PBEsol+SOC gives NpN in Fm-3m a net magnetic moment μ of 1.12 Bohr magnetons per atom. In the lab, it shows a saturation moment per atom of 0.7 μB (NaCl type, extrapolated to 0 K).
PBEsol predicts that AuCuIn in P-6m2 has a heat of formation of -0.01 eV atom⁻¹.
LDA predicts that CrB-type zirconium monosilicide (+1.5% uniaxial strain along [100]) has a mean atomic volume of 17.1 Å³/atom. When unstrained ZrSi (Cmcm) is measured, the volume is 17.49 Å³/atom (diffraction).
LDA gives WMoSe$_4$ in Cmm2 (remark: doubtful: it includes the strain energy of another functional's geometry) a heat of formation of -0.65 eV atom⁻¹.